YZrCu [P4/nmm] by DFT (r2SCAN) => volume 22.6 Å³/atom
BaHgF4 [C2/c] by DFT (r2SCAN) => volume 18.0 Å³/atom
Cs2PoS2 [Cmc2_1] by r²SCAN+rVV10 => volume 35.2 Å³/atom
TlSr2ScBr8 [P2/m] by r²SCAN+rVV10 => volume 35.1 Å³/atom
Mn2O(PO4) [P-1] by r²SCAN+U => volume 11.8 Å³/atom
ordered TaW2.5Mo2.5 [C2/m] by DFT (r2SCAN) => volume 16.1 Å³/atom
Pd2Pt5Al [I4/mmm] by DFT (r2SCAN) => volume 14.9 Å³/atom
C15H9NO3 [P-1] by r²SCAN+rVV10 => volume 9.2 Å³/atom
KGe5Br11 [C2/m] by r²SCAN+rVV10 => volume 31.9 Å³/atom
Na2CaUO4 [P2/m] by r²SCAN+U => volume 14.3 Å³/atom
C10H8BCl2N2 [P-1] by r²SCAN+rVV10 => volume 10.8 Å³/atom; vs observed: volume = 11.18 Å³/atom (100 K, diffraction)
PdPtAuIn [F-43m] by DFT (r2SCAN) => volume 16.8 Å³/atom
EuYbCu2Sb2 [P-3m1] by DFT (r2SCAN) => volume 23.5 Å³/atom
Tl3U2NpSe6 [C2/m] by r²SCAN+rVV10 => volume 30.0 Å³/atom
NaAgBiBr5 [C2/c] by r²SCAN+rVV10 => volume 31.2 Å³/atom
Ca2MgNi4Ge3 [P-4m2] by DFT (r2SCAN) => volume 16.6 Å³/atom